DFT results

BaTi2O5 in C2; HSE06; theoretical electronic band gap 3.70 eV [observed: optical gap 3.4 eV (roughly, at an unstated temperature, from the optical absorption edge, on a single crystal)]
chalcopyrite LiAlTe2; HSEsol; theoretical electronic band gap 2.96 eV
Cs4MgBr6 in R-3c; HSE06; theoretical electronic band gap 5.21 eV
ErMgNi in P-62m, #189; r2SCAN (remark: 4f levels left out); theoretical electronic band gap 0.00 eV